crystal & symmetry & system & experimental value & functional & remark & result \\
\hline
V$_2$AlC MAX phase & - & -1% biaxial strain in the (11-20) plane & - & HSE06 & without LO-TO splitting & highest Γ-point phonon frequency 732 cm^-1 \\
LaVO$_4$ & Pban & - & - & HSE06+BSE & doubtful & binding energy of the lowest Q = 0 exciton 1.302 eV; energy of the lowest optically active exciton 3.415 eV; n at 589 nm including e–h interaction 2.240 \\
AsTe2 & C2/m & - & - & HSE06+D3(BJ) & - & computed energy gap 0.00 eV \\
NbTiAl & Imma & - & - & PBEsol & without LO-TO splitting & highest Γ-point phonon frequency 493 cm^-1 \\
CsNaTeBr$_4$Cl$_2$ & C2 & - & - & AM05 & doubtful: it includes the strain energy of another functional's geometry & E$_{form}$ -1.10 eV/atom \\
Ti$_2$CuNi$_3$Al$_2$ & P$\bar{4}$m2 & - & - & EAM (force field) & - & lowest optical-branch frequency at the BZ center (negative for an imaginary mode) 12.35 cm^-1 \\
Hf$_2$WTiSi$_4$ & Pmm2 & - & - & PBEsol & - & E$_{form}$ -0.40 eV/atom \\
BaSrPtO$_3$ & C2/m & - & - & PBEsol & - & volume per atom 16.0 A^3/atom \\
Cd$_2$Zn$_4$Se$_3$Te$_3$ & P3m1 & - & - & PET-OMAD-S (machine-learned potential) & - & bulk modulus K 50 GPa \\
3R-WS$_2$ & - & +1.2% uniaxial strain along [1-100] & unstrained WS2 (R3m): volume = 17.74 Å³/atom (diffraction) & r2SCAN+D3(BJ) & - & volume per atom 18.1 A^3/atom \\
PdNi$_2$Ga & P4/mmm & on the lattice of PdNi2Al & - & AM05+SOC & - & computed energy gap 0.00 eV \\
Ge6S5Se & P-3m1 & - & - & r²SCAN & - & E$_{form}$ -0.15 eV/atom \\